DFT results

* Si (elemental silicon) (Pm-3m), initially R-3m: rev-vdW-DF2 atomic volume 16.4 Å³/atom [measured: Si (Fd-3m): volume 20.02 Å³/atom (300 K, diffraction)]
* AlB5As6 (Amm2), external pressure of 2 GPa: GFN1-xTB (tight binding) atomic volume 16.4 Å³/atom
* HfGeZr2O8 (P1): PET-MAD-S 1.6 (machine-learned potential) atomic volume 11.2 Å³/atom
* RbCoW2O8 (C2/m): PBE+U atomic volume 18.8 Å³/atom
* Li2TaPO6 (R-3): DFT (PBE) atomic volume 9.1 Å³/atom
* NaLi2CuS2 (P-6m2): PET-OMat-S (machine-learned potential) atomic volume 15.7 Å³/atom
* SF4 (sulphur tetrafluoride) (P2_12_12_1): PET-MAD-S 1.6+D3(BJ) (machine-learned potential) (remark: doubtful: it relaxed to a cell whose proportions differ from the given one's by over 8%) atomic volume 14.3 Å³/atom
* Al2ZrO5 (Cmcm), +3% (001) biaxial strain: PET-OMat-S (machine-learned potential) atomic volume 11.8 Å³/atom
* MgCdZn2O4 (Ima2): SevenNet-0 (machine-learned potential) atomic volume 14.1 Å³/atom
* Pb2ZrTiO6 (lead zirconate titanate 50/50) (Pmm2), uniaxial strain ε = +1% along [001]: PET-OMat-S (machine-learned potential) atomic volume 14.4 Å³/atom
* Ca2LuTaO6 (P4/mmm): vdW-DF-cx atomic volume 13.7 Å³/atom
* Ge2SiN4 (Imma), -2% (001) biaxial strain: DFT (PBE) atomic volume 9.4 Å³/atom